Task: estimate the r2SCAN+U result for Ba3CuNb2O9 (C2/m).
Answer: closest Nb–O contact distance 1.89 Å, closest Cu–O contact distance 2.02 Å and closest Ba–O contact distance 2.78 Å

Task: estimate the r2SCAN result for intermetallic Y4ScIn3 (#166).
Answer: volume per atom 27.2 Å^3/atom

Q: What does r2SCAN give for B2 InPd?
A: The E_f is -0.57 eV/atom.
As measured, InPd (Pm-3m) has a formation enthalpy of -122.8 kJ/mol (powder, 320 K, liquid-tin solution calorimetry).

Task: estimate the r2SCAN + SOC result for NaCeCuTe3 (Cmcm).
Answer: VB spin splitting 0.00 meV, valence-band spin-splitting constant 0.00 eV Å, spin splitting ΔCB 0.00 meV and k-linear conduction-band spin-splitting coefficient 0.00 eV Å

Task: estimate the r2SCAN result for Fe4Rh5Cu (P4/mmm).
Answer: imaginary dielectric function ε2 (interband only) at 0.5 eV 15, imaginary dielectric function ε2 (interband only) at 0.75 eV 20, imaginary dielectric function ε2 (interband only) at 1 eV 27, imaginary dielectric function ε2 (interband only) at 1.25 eV 35, imaginary dielectric function ε2 (interband only) at 1.5 eV 31 and imaginary dielectric function ε2 (interband only) at 2 eV 32

Task: estimate the r2SCAN result for chromium titanium selenide (CrTi2Se4) (#12).
Answer: site-projected magnetic moment of Cr 3.44 Bohr magnetons and site-projected magnetic moment of Ti 0.94 Bohr magnetons

Task: estimate the r2SCAN+U result for EuMoP2O8 (#2).
Answer: average net Bader charge per Eu atom 2.07 e, average net Bader charge per Mo atom 2.25 e, average net Bader charge per P atom 3.88 e and average net Bader charge per O atom -1.51 e

Task: estimate the r2SCAN+rVV10 result for Sb4Se3 (R-3m).
Answer: imaginary dielectric function ε2 (interband only) at 0.5 eV 21, imaginary dielectric function ε2 (interband only) at 0.75 eV 24, imaginary dielectric function ε2 (interband only) at 1 eV 22, imaginary dielectric function ε2 (interband only) at 1.25 eV 21, imaginary dielectric function ε2 (interband only) at 1.5 eV 22 and imaginary dielectric function ε2 (interband only) at 2 eV 35

Q: What does r2SCAN give for lithium mercury rhodium fluoride (Li2HgRhF8) (#65)?
A: The magnetic moment is 0.00 Bohr magnetons per atom.

Task: estimate the r2SCAN result for Nb2Zr4C3Sb3 (#15).
Answer: partial DOS of Zr 4d states at EF per eV and Zr atom 0.62, partial DOS of Nb 4d states at EF per eV and Nb atom 0.80, partial DOS of C 2p states at EF per eV and C atom 0.10, partial DOS of Sb 5s states at EF per eV and Sb atom 0.018 and partial DOS of Sb 5p states at EF per eV and Sb atom 0.40

Q: What does r2SCAN give for lithium samarium europium sulfide (LiSmEuS3) (#12)?
A: The total magnetization excluding the 4f moments of samarium is 0.00 μB per formula unit.

Q: What does r2SCAN give for In3AsO7 (#20)?
A: The electron occupation of the 5s subshell per indium atom is 0.5, the VBM-referenced center of mass of the occupied In 5s partial DOS is -5.11 eV, the electron occupation of the 5p subshell per indium atom is 0.7, the VBM-referenced center of mass of the occupied In 5p partial DOS is -3.43 eV, the electron occupation of the 4s subshell per arsenic atom is 0.7 and the VBM-referenced center of mass of the occupied As 4s partial DOS is -9.57 eV.

Task: estimate the r2SCAN result for YSc3C2Se2 (P3m1).
Answer: bulk modulus 117 GPa

Q: What does r2SCAN+rVV10 give for ReBrCl3 (#12)?
A: The average net Bader charge per Re atom is 1.58 e, the average net Bader charge per Br atom is -0.31 e and the average net Bader charge per Cl atom is -0.42 e.

Q: What does r2SCAN give for La5Ru2Au2 (Cmce)?
A: The electron occupation of the 5d subshell per gold atom is 9.6 and the band center ε_5d − EF of occupied Au states is -4.97 eV.

Task: estimate the r2SCAN result for yttrium nickel gallium silicide (Y2Ni4GaSi3) (#115).
Answer: spectral width of the hyperbolic regime 0.00 eV and mean interband ε″ (800–2500 nm) 30

Q: What does r2SCAN give for copper manganese selenide (CuMn2Se4) (#227)?
A: The elastic stiffness C11 is 94.1 GPa, the elastic stiffness C12 is 60.5 GPa and the elastic stiffness C44 is 31.8 GPa.

Task: estimate the r2SCAN+U+rVV10 shifted to the HSE06 gap result for cesium chromium chloride (CsCrCl3) (#15).
Answer: n(589 nm) at 21° from the a axis 1.75, index of refraction at 589 nm along a principal axis tilted 4° from b 1.75 and 589 nm refractive index for polarization 23° off the c-axis 1.78

Task: estimate the r2SCAN result for intermetallic CoPt2Zn8 (#71).
Answer: resistivity–mean free path product along the worst axis 22.7 ×10⁻¹⁶ Ω m²

Task: estimate the r2SCAN result for yttrium iridium germanide (YIrGe) (#62).
Answer: unscreened plasma energy of the conduction electrons 2.65 eV, lowest of the three principal unscreened plasma energies 2.14 eV, energy of the lowest plasmon mode 17.30 eV, solar energy absorption of an opaque layer 53 %, visible light transmittance of a 10 nm film 30 % and spectral width of the hyperbolic regime 0.00 eV

Q: What does r2SCAN give for strontium calcium copper sulfide (SrCaCuS3) (#63)?
A: The plasma frequency is 1.12 eV, the root-mean-square Fermi velocity is 1.77 ×10⁵ m/s, the ρλ is 72.9 ×10⁻¹⁶ Ω m², the minimum plasma energy ħω_p is 0.32 eV, the maximum plasma frequency is 1.72 eV and the electrical resistivity times electron mean free path (ρ·λ) for transport along the best axis is 32.4 ×10⁻¹⁶ Ω m².

Task: estimate the r2SCAN result for BaFeAsF (P4/nmm).
Answer: electron density-of-states effective mass 1.1 m0, CB effective density of states at 300 K 3.1e+19 cm⁻³, spacing of the two lowest conduction bands in the spin channel of the CBM 0.15 eV, effective hole mass 1.1 m0, density of states effective mass of holes 2.3 m0 and effective density of states in the valence band at 300 K 8.7e+19 cm⁻³

Task: estimate the r2SCAN result for copper vanadium selenide (CuV2Se4) (#6).
Answer: electron occupation of the 3d subshell per copper atom 9.7, band center ε_3d − EF of occupied Cu states -2.42 eV, electron occupation of the 3d subshell per vanadium atom 3.7, band center ε_3d − EF of occupied V states -1.91 eV, electron occupation of the 4p subshell per selenium atom 4.6 and band center ε_4p − EF of occupied Se states -3.19 eV

Q: What does r2SCAN+rVV10 give for Li2Pu2Br7 (P-1)?
A: The effective density of states in the valence band at 300 K is 7.5e+20 cm⁻³, the energy separation to the next valence band of the same spin is 0.34 eV and the splitting between the highest spin-up and highest spin-down valence states is 2.20 eV.